We ran HSE06 hybrid DFT on WLaBaKO6 [No. 216] and found that its volume is 15.8 Å3/atom.
When PtAgO2 [No. 10] is calculated with r2SCAN meta-GGA, the volume is 13.6 Å3/atom.
We ran r2SCAN+rVV10 on BaCuSn2 [Cmcm] and found that its volume is 26.9 Å3/atom.
We ran r2SCAN meta-GGA on CaSrGe [No. 62] and found that its volume is 30.5 Å3/atom. As measured, it has a volume of 30.77 Å³/atom (diffraction).
When K3NbO9As2 [No. 62] is calculated with r2SCANh, the volume is 16.0 Å3/atom. As measured, K3NbO9As2 (Pnma) has a volume of 15.96 Å³/atom (diffraction).
When La3As2Se [No. 71] is calculated with r2SCAN+rVV10, the volume is 29.0 Å3/atom.
When RbNa2TaO4 [I-42m] is calculated with r2SCAN meta-GGA, the volume is 16.8 Å3/atom.
When Al4IrCeSi2 [No. 123] is calculated with r2SCAN meta-GGA, the volume is 18.0 Å3/atom.
When InSr2F7 [No. 14] is calculated with r2SCAN meta-GGA, the volume is 13.9 Å3/atom. As measured, it has a volume of 13.81 Å³/atom (diffraction).
We ran r2SCAN+rVV10 on VTe5 [No. 63] and found that its volume is 31.6 Å3/atom.
We ran r2SCAN+rVV10 on Sn2K2S3 [No. 199] and found that its volume is 31.2 Å3/atom.
When NbI3Cl [No. 12] is calculated with r2SCAN+rVV10, the volume is 33.6 Å3/atom.
When Hf2CBi [No. 194] is calculated with r2SCAN meta-GGA, the volume is 18.1 Å3/atom.
We ran r2SCAN+rVV10 on LiHgVO4 [P-421m] and found that its volume is 13.5 Å3/atom.
We ran r2SCAN meta-GGA on ZrYO3 [No. 5] and found that its volume is 13.8 Å3/atom.
We ran r2SCAN meta-GGA on ThMn6Ga2Sn4 [P6/mmm] and found that its volume is 19.0 Å3/atom.
When hexagonal InGaO3 [P63/mmc] is calculated with r2SCAN+rVV10, the volume is 11.4 Å3/atom. In experiments on it, the volume is 11.42 Å³/atom (diffraction).
We ran DFT (PBEsol) on HgRhHf4 [No. 123] and found that its volume is 19.6 Å3/atom.
When ZnCa4O5 [No. 12] is calculated with r2SCAN meta-GGA, the volume is 12.9 Å3/atom.
We ran r2SCAN+rVV10 on PON [No. 24] and found that its volume is 12.1 Å3/atom.
When Ru4Sc11 [No. 225] is calculated with r2SCAN meta-GGA, the volume is 19.8 Å3/atom.
When Hf6C [No. 148] is calculated with r2SCAN meta-GGA, the volume is 20.1 Å3/atom.
When SnHgCuAgTe4 [No. 82] is calculated with r2SCAN meta-GGA, the volume is 32.1 Å3/atom.
When RuSb2O6 [No. 136] is calculated with r2SCAN meta-GGA, the volume is 11.7 Å3/atom.